C6H4N4O3Zn (P21/c): calculated and measured properties

Volume: measured: 10.70 Å³/atom (293 K, diffraction) | calculated: r²SCAN+rVV10 10.3 Å³/atom